{"compound": "Li2ZnTiH8", "space_group": "P-1", "system": "+3% uniaxial strain along [001]", "method": "PET-OMat-S (machine-learned potential)", "remark": "doubtful: it relaxed to a cell whose proportions differ from the given one's by over 8%", "total energy per atom referenced to zero strain [meV/atom]": 0.075, "uniaxial stress (+ tensile, − compressive) [GPa]": 0.112}
{"compound": "wurtzite gallium(III) nitride", "space_group": "P63mc, #186", "system": "(11-20) plane strained biaxially by +2.4%, remaining dimensions unchanged", "method": "Stillinger-Weber (force field)", "total energy per atom referenced to zero strain [meV/atom]": 19.54, "average in-plane normal stress (+ tensile, − compressive) [GPa]": 10.94}
{"compound": "rhombohedral GeLi2O6Te", "space_group": "R3, #146", "system": "biaxially strained by -0.5% in the (11-20) plane", "method": "PBE", "lattice parameter c [Å]": 13.18, "crystallographic density Dx [g/cc]": 5.298, "average nearest-neighbor distance [Å]": 1.923, "shortest Ge nearest-neighbour distance [Å]": 1.886, "distance from Ge to its farthest first-shell neighbor [Å]": 1.975, "out-of-plane strain normal to (11-20) [%]": 0.273, "observed": "unstrained GeLi2O6Te (R3): a = 5.008, c = 14.342 Å (diffraction)"}
{"compound": "rhombohedral MgO2Zn", "space_group": "R3m, #160", "system": "(0001) plane strained biaxially by +1.5%, remaining dimensions unchanged", "method": "PBE", "low-frequency dielectric constant": 8.3}
{"compound": "Ga2SSe", "system": "2D sheet, uniaxial strain εxx = +2%, x ∥ shortest lattice vector", "method": "PW91", "remark": "doubtful", "electron affinity [eV]": 4.11}
{"compound": "InAlPSb", "space_group": "P-4m2", "method": "MACE-MPA-0 (machine-learned potential)", "single-crystal elastic constant C44 [GPa]": 34.80, "Poisson's ratio from the Hill-averaged bulk and shear moduli": 0.307, "Vickers hardness HV from an empirical formula [GPa]": 3.877, "polycrystalline longitudinal sound velocity [km/s]": 4.573, "vt (polycrystal) [km/s]": 2.413, "θD from the mean sound velocity [K]": 265.4}
{"compound": "rhombohedral Al2In3N2P3", "space_group": "R3m, #160", "system": "at 2.5 gigapascals", "method": "PBEsol", "V/N [A^3/atom]": 18.5}
{"compound": "tetragonal Ca2O6SbTa", "space_group": "I4/m, #87", "method": "HSE03", "calculated band-gap energy [eV]": 2.44}
{"compound": "HfSnS2Se2", "space_group": "P3m1", "system": "-1% biaxial strain in the (0001) plane", "method": "optB88-vdW", "V/N [A^3/atom]": 24.5}
{"compound": "alpha-magnesium antimonide", "system": "(0001) plane strained biaxially by -2.25%, remaining dimensions unchanged", "method": "GW (G0W0@PBEsol)", "calculated band-gap energy [eV]": 0.63, "observed": "unstrained Mg3Sb2 (P-3m1): band gap = 0.82 eV (0 K)"}
{"compound": "trigonal As2CaMg2", "space_group": "P-3m1, #164", "method": "PBE", "effective mass of electrons [m0]": 0.37}
{"compound": "anti-ThCr2Si2-type BiGd2O2", "method": "PBE", "magnetic moment per atom [Bohr magnetons per atom]": 2.79}
{"compound": "orthorhombic MoSi2V", "space_group": "Cmmm, #65", "method": "PET-OMat-S (machine-learned potential)", "V/N [A^3/atom]": 13.7}
{"compound": "tetragonal CuRh2", "space_group": "I4/mcm, #140", "system": "biaxially strained by +1.5% in the (100) plane", "method": "MACE-MPA-0 (machine-learned potential)", "total energy per atom referenced to zero strain [meV/atom]": 0.006, "average in-plane normal stress (+ tensile, − compressive) [GPa]": -0.332}
{"compound": "SSeSn2", "system": "2D sheet, uniaxial strain εxx = +1.2%, x ∥ shortest lattice vector", "method": "WC", "calculated Eg^dir [eV]": 0.937}
{"compound": "hexagonal C2GaTa", "space_group": "P63mc, #186", "method": "PBE", "hole effective mass (harmonic mean over directions) [m0]": 1.001}
{"compound": "cubic MnOsTi2", "space_group": "Fm-3m, #225", "method": "SevenNet-0 (machine-learned potential)", "V/N [A^3/atom]": 14.1}
{"compound": "tetragonal C3Ge2HfSi4", "space_group": "I-4m2, #119", "method": "LDA", "DOS within ~0.2 eV of EF [states/eV per atom]": 0.284}
{"compound": "orthorhombic Cd2MgO4Pb", "space_group": "Amm2, #38", "method": "PBEsol+D3", "calculated band-gap energy [eV]": 0.90}
{"compound": "CaPbSn2O6", "space_group": "P4/mmm", "method": "PBEsol", "calculated band-gap energy [eV]": 1.55}
{"compound": "cubic PtSe2 (platinum diselenide)", "space_group": "Pa-3, #205", "system": "at 3 gigapascals", "method": "PBEsol", "lattice parameter a [Å]": 6.095, "crystallographic density Dx [g/cc]": 10.36, "average nearest-neighbor distance [Å]": 2.513, "⟨dNN⟩ (Pt site, 6-fold coordination) [Å]": 2.513, "observed": "PtSe2 (P-3m1) at ambient pressure: density = 9.53 g/cm³"}
{"compound": "cubic NbO6Ru2Sr", "space_group": "Fm-3m, #225", "method": "PBEsol", "heat of formation [eV atom⁻¹]": -1.20}
{"compound": "monoclinic GeO6SiW", "space_group": "P2, #3", "system": "biaxially strained by +1.6% in the (010) plane", "method": "rev-vdW-DF2", "V/N [A^3/atom]": 17.1}
{"compound": "1T-HfS2", "space_group": "P-3m1", "method": "HSEsol", "calculated Eg^dir [eV]": 2.613}